Simulation summary

cubic PtGe (space group P2_13, cubic) was studied in DFT-PBEsol, where its average volume per atom equals 16.1 Å³ per atom. In experiments on PtGe (Pnma), the volume is 16.08 Å³/atom (diffraction).

Within optB88-vdW, orthorhombic ZrIr2Pt (space group Cmmm, orthorhombic) is found to have an average volume per atom of 16.0 Å³ per atom.

Within DFT-r2SCAN, Mg2WRh3 (space group P4/mmm) is found to have a (ρλ)_c of 9.384 10⁻¹⁶ Ω m².

Within rev-vdW-DF2, 2H-SnS2 (-0.8% uniaxial deformation along [11-20]) is found to have a strain energy of 0.568 meV per atom and a uniaxial stress σ (positive in tension) of -0.900 GPa.

rhombohedral CoPt2Al4 (space group R-3m, rhombohedral) (under biaxial strain of +2.4% in the (0001) plane) was studied in vdW-DF3-opt1, where its density of states N(E) averaged over approximately EF ± 0.2 eV equals 0.211 states/eV per atom, its strain energy equals 15.66 meV per atom and its avg. in-plane stress (+ = tension) equals 6.968 GPa.

Within DFT-r2SCAN, cubic NbMn4In (space group F-43m, cubic) is found to have an average volume per atom of 16.9 Å³ per atom.

Within DD-r2SCANH, rhombohedral Au3VSSe3 (space group R3m, rhombohedral) is found to have a calculated electronic band gap of 1.32 eV.

tetragonal Zr3ScAg4 (space group I4mm, tetragonal) was studied in DFT-r2SCAN, where its calculated electronic band gap equals 0.00 eV.

Within r2SCAN+SOC, orthorhombic Zr2PtPd (space group Amm2, orthorhombic) is found to have a ΔHf of -0.96 eV/atom.

Ba2Ca2Zn2Bi3As (space group Cm) was studied in DFT-r2SCAN, where its average volume per atom equals 31.9 Å³ per atom.

Within DFT-r2SCAN, orthorhombic TiGeSi (space group F222, orthorhombic) is found to have a lattice constant a of 4.903 angstrom, a lattice constant b of 8.433 angstrom, a lattice constant c of 8.643 angstrom, a crystallographic density Dx of 5.524 g cm⁻³ and a mean nearest-neighbour distance of 2.578 angstrom.

monoclinic Cd4Zn2Se3STe2 (space group C2, monoclinic) was studied in PBEsol+D3(BJ), where its calculated electronic band gap equals 0.38 eV.